Task: estimate the r²SCAN result for a (101)-oriented surface of Re2Be in No. 140.
Answer: surface energy 3.82 J/m²

Q: What does r²SCAN give for Ca5Ga3 in No. 140?
A: The volume is 29.1 Å³ per atom.

Task: estimate the r²SCAN+D4 result for a (1-11)-oriented surface of tetraphosphorus decasulfide in No. 2.
Answer: surface energy 0.12 J/m²

Q: What does r²SCAN+U+rVV10 give for rock-salt nickel monoxide?
A: The volume is 9.1 Å³ per atom.
When NiO (Fm-3m) is measured, the volume is 9.11 Å³/atom (diffraction).

Q: What does r²SCAN give for MgNiSnO4 in No. 91?
A: The largest atomic moment is 1.64 μB, the magnetisation is 0.00 T and the lead of parallel spins over the best other order is -3 meV per magnetic atom.

Task: estimate the r²SCAN+rVV10 result for AgAlSnTe4 in No. 82.
Answer: energy of formation -0.30 eV per atom

Q: What does r²SCAN+rVV10 give for chalcopyrite LiInS2 in I-42d?
A: The volume is 22.5 Å³ per atom.
Experiment gives LiInS2 (Pna21) a volume of 22.43 Å³/atom (diffraction).

Q: What does r²SCAN+rVV10 give for Cu2MgSiS4 in No. 121?
A: The volume is 18.4 Å³ per atom.
When Cu2MgSiS4 (Pmn21) is measured, the volume is 18.83 Å³/atom (293 K, diffraction).

Task: estimate the r²SCAN result for Pb2HfZrO6 in No. 8.
Answer: net moment 0.00 μB per atom

Task: estimate the r²SCAN result for Y3Pd4As4 in No. 71.
Answer: volume 18.8 Å³ per atom

Q: What does AFQMC on the volume (against r²SCAN) give for NaYZrS4 in No. 10?
A: The correction by AFQMC to the volume is -2.3 %.

Q: What does r²SCAN give for Ti6Pd7Al16 in No. 225?
A: The density is 5.42 g/cm³, the energy above competing phases is 16 meV/atom, the cohesive energy is 4.62 eV/atom and the states at Fermi level is 0.27 per eV per atom.

Task: estimate the r²SCAN+U result for Mn2P5O15 in No. 13.
Answer: volume 12.5 Å³ per atom

Q: What does AFQMC on cohesion (against r²SCAN) give for Sc2OS2 in C2/m?
A: The correction by AFQMC to the cohesive energy is -0.06 eV per atom.

Q: What does a photovoltaic cell's simulation (drift-diffusion, with HSE06's gap and AMSET on r²SCAN's bands) give for Sr2Sn in No. 225 (light: 638, lifetime: 1, gap: HSE06, bands: semilocal)?
A: The cell efficiency under the laser at 638 nm is 12.9 %, the open-circuit voltage under the laser at 638 nm is 0.40 V, the short-circuit current per watt under the laser at 638 nm is 467 mA/W and the fill factor under the laser at 638 nm is 69 %.

Task: estimate the HSE result for Y2Pt2O7 in No. 227.
Answer: calculated least direct gap 3.61 eV